DFT results

Calculations on TiTaSiGe [Pmm2] with PET-OMAD-S (machine-learned potential) yield a Hill shear modulus of 66.79 GPa and an E_Hill of 174.5 GPa.
With LAK, we obtain for ZrTi2Nb2N5 [R3m] (-2.4% uniaxial strain along [0001]) (remark: doubtful: the k-mesh, or the interpolation on it, may be too coarse) an electronic density of states near the Fermi level (within about 0.2 eV) of 0.425 states/eV per atom.
Calculations on ZnWO4 [C2/c] with rVV10 yield a heat of formation of -2.07 eV/atom. When ZnWO4 (P2/c) is measured, the formation enthalpy is -293 kcal/mol, or -2.12 eV/atom (298 K).
Calculations on Zr3N4 [Fd-3m] with DFT (PBEsol) yield a calculated direct band gap of 0.675 eV. As measured, Zr3N4 (cubic (c-Zr3N4), I-43d) has a band gap of 1.6 eV.
Calculations on MgAg2 [Immm] (-1.5% uniaxial strain along [001]) with r2SCAN meta-GGA yield an atomic volume of 17.6 A^3/atom.
With Stillinger-Weber (force field), we obtain for CdHgSTe [Pmm2] a Hill shear modulus of 21.16 GPa, an E_Hill of 55.64 GPa, a ν_H of 0.315, a longitudinal acoustic velocity (polycrystalline average) of 3.405 km/s, a polycrystalline transverse sound velocity of 1.770 km/s and an elastic Debye temperature θ_D of 191.8 K.
With MACE-MPA-0 (machine-learned potential), we obtain for diamond-cubic Si [Fd-3m] (at 1.5 GPa) an atomic volume of 20.1 A^3/atom. Experimentally, Si (Fd-3m) at ambient pressure has a volume of 20.02 Å³/atom (298 K, diffraction).
Calculations on Mn2SnMoO7 [Cm] (+2% biaxial strain in the (001) plane) with DFT-LDA (remark: doubtful) yield a hole effective mass (harmonic mean over directions) of 2.398 m₀.
Calculations on O3-NaCoO2 [R-3m] with DFT (PBEsol) yield a calculated direct band gap of 0.856 eV.
With r2SCAN meta-GGA, we obtain for ZrGeTe4 [Cmc2_1] an atomic volume of 31.4 A^3/atom. In experiments on ZrGeTe4 (Cmc21), the volume is 29.04 Å³/atom (150 K, diffraction).
With DFT (PBE), we obtain for NbMoCo2Si2 [Pmn2_1] a heat of formation of -0.62 eV/atom.
Calculations on GeH2 [P2_12_12_1] with r2SCAN+rVV10 yield a mean nearest-neighbor separation of 1.650 Å, a cell length b of 4.452 Å and an avg. 1NN shell distance (H site) of 1.651 Å.
With rev-vdW-DF2, we obtain for a two-dimensional structure of WMoS2Te2 (+2.4% biaxial strain in its plane) a conduction-band effective mass of 0.42 m₀.
With MACE-MPA-0 (machine-learned potential), we obtain for SnGe3Si2N8 [Pm] (-1.5% uniaxial strain along [100]) an atomic volume of 12.5 A^3/atom.
With PET-OMat-S (machine-learned potential), we obtain for CeNi4Cd [F-43m] (+0.75% uniaxial strain along [001]) (remark: without LO-TO splitting) a highest-frequency Γ mode without LO–TO splitting of 286 cm-1.
With r2SCAN meta-GGA, we obtain for tetragonal BaTiO3 [P4mm] (-1.5% biaxial strain in the (100) plane) a calculated direct band gap of 2.517 eV. In experiments on unstrained BaTiO3 (tetragonal, P4mm), the smallest direct gap is 3.13 eV (single crystal, 298 K, from k^2 extrapolation, optical absorption edge).